First-principles data

According to vdW-DF-C09, orthorhombic Ti3TaAl8 (#44) has a theoretical energy band gap of 0.0 eV.
According to r2SCAN+rVV10, monoclinic HfMoSe2Te2 (#10) has a theoretical energy band gap of 0.0 eV.
At the PBE level, matlockite-type BaFCl (P4/nmm) shows a static dielectric constant of 10.
According to BLYP, fluorite-type Al2Cu (Fm-3m) has a cell volume per atom of 17 Å³ per atom. As measured, Al2Cu (I4/mcm) has a volume of 14.96 Å³/atom (diffraction).
At the PBE level, tetragonal Zr2PbSiO8 (#119) (+2.4% axial strain in the [001] direction) shows a theoretical lowest direct bandgap of 2.079 eV.
At the PBEsol level, InGaPSb (Pmm2) (+0.8% biaxial strain in the (010) plane) (remark: without LO-TO splitting) shows a highest Γ-point phonon frequency of 296 cm^-1.
According to PBEsol, Ca2MgF6 (Immm) has a theoretical energy band gap of 6.7 eV.
According to HSE06, tetragonal CrTi3MoN5 (#107) (remark: not the ground state) has a net magnetization of 0.3 μB per atom.